crystal & space group & system & functional & remark & theoretical smallest direct gap [eV] & measured \\
\hline
In2CS & P3m1 & (11-20) surface, 7.6 Å film & HSE06+D4 & - & 1.212 & - \\
tetragonal LiGaS$_2$ & I$\bar{4}$2d, #122 & (110)-oriented surface, 6.0 Å thick layer & HSE06@PBE & - & 3.796 & bulk LiGaS2 (orthorhombic Pna21): band gap 4.15 eV (single crystal, optical absorption) \\
alpha-SnSe & Pnma & sheet, 2 layers & PBE0@PBE & - & 1.850 & bulk SnSe (Pnma): smallest direct gap 1.3 eV (bulk) \\
zinc-blende ZnS & F-43m & (110) surface, 11.4 Å film & DFT-LDA & - & 2.197 & bulk ZnS (zinc blende, F-43m): band gap 3.7 eV \\
orthorhombic ordered Hf$_{0.5}$Ti$_{0.5}$O$_2$ & Pmc2$_1$, #26 & (110)-oriented surface, 7.1 Å thick layer & LDA+U & - & 3.793 & - \\
monoclinic ordered Sb$_2$S$_{1.5}$Se$_{1.5}$ & P2/m, #10 & nanosheet, number of layers: 3 & PBE+D3(BJ) & - & 0.267 & Sb2S1.5Se1.5 (alloy, Pnma): band gap 1.33 eV (nanostructure, optical absorption) \\
HfZrSeS5 & Pm & sheet, 1 layer & HSE06@PBE & - & 1.865 & - \\
zircon-type BTaO$_4$ & - & - & HSE06@PBE & - & 5.671 & - \\
gamma-CuBr & F-43m & (110) surface, 15.8 Å film & RPBE & - & 1.319 & bulk CuBr (zinc blende, F-43m): band gap 3.07 eV (0 K, direct) \\
monoclinic CoP$_2$ & P2$_1$/c, #14 & (010)-oriented surface, 11.1 Å thick layer & r2SCAN0 & doubtful: the step to a band edge, which was taken from another method's bands, may not hold here & 1.502 & bulk CoP2 (P21/c): band gap 0.34 eV (powder, temperature dependence of resistivity) \\
orthorhombic SrF$_2$ & - & (001)-oriented surface, 11.1 Å thick layer & GGA-PBEsol & - & 6.279 & - \\
hexagonal diamond Si & P6$_3$/mmc, #194 & (0001)-oriented surface, 12.7 Å thick hydrogen-passivated film & HSE06@PBE & - & 1.932 & bulk Si (Fd-3m): smallest direct gap 3.4 eV (298 K, at Γ) \\
rhombohedral ordered Ga$_{0.5}$Al$_{0.5}$As & R3m, #160 & (11$\bar{2}$0)-oriented surface, 8.0 Å thick layer & HSE & - & 2.206 & - \\
rhombohedral ordered Mg$_{0.5}$Zn$_{0.5}$O & R$\bar{3}$m, #166 & (11$\bar{2}$0)-oriented surface, 4.5 Å thick layer & PW91 & - & 0.240 & Mg0.5Zn0.5O (alloy, P63mc): band gap 4.5 eV (film) \\
rhombohedral ordered Sr$_{0.2}$Ca$_{0.8}$S & R$\bar{3}$m, #166 & (11$\bar{2}$0)-oriented surface, 8.1 Å thick layer & r²SCAN & - & 2.918 & - \\
rock-salt PbSe & Fm$\bar{3}$m, #225 & (110)-oriented surface, 8.7 Å thick layer & GGA-PBEsol & - & 1.070 & bulk PbSe (rocksalt, Fm-3m): smallest direct gap 0.29 eV (300 K) \\
orthorhombic CdHgZnTe$_3$ & Imm2, #44 & (010)-oriented surface, 9.0 Å thick layer & HSE06@PBE & - & 1.793 & - \\
β-Si$_3$N$_4$ & - & (0001)-oriented surface, 5.9 Å thick layer & HSE06@PBE & - & 3.735 & bulk Si3N4 (Fd-3m): band gap 5.05 eV \\
2H-SnS$_2$ & - & nanosheet, number of layers: 4 & HSE06@PBE & - & 2.505 & bulk SnS2 (P-3m1): smallest direct gap 2.88 eV (optical measurement) \\
rock-salt KCl & - & (001)-oriented surface, 15.6 Å thick layer & PBE0@PBE & - & 7.051 & bulk KCl (NaCl structure, Fm-3m): band gap 8.5 eV (approximate value) \\
schiavinatoite (BNbO$_4$) & - & (110)-oriented surface, 4.4 Å thick layer & GGA-PBE & - & 2.560 & - \\
monoclinic Al$_2$GeSiO$_7$ & Cm, #8 & (010)-oriented surface, 7.8 Å thick layer & DFT-LDA & - & 2.824 & - \\
InGaS2 & R3m & sheet, 3 layers & HSE06@PBE & - & 1.859 & - \\
anatase TiO$_2$ & I4$_1$/amd, #141 & - & optB88-vdW & - & 2.373 & smallest direct gap 3.5 eV (anatase) \\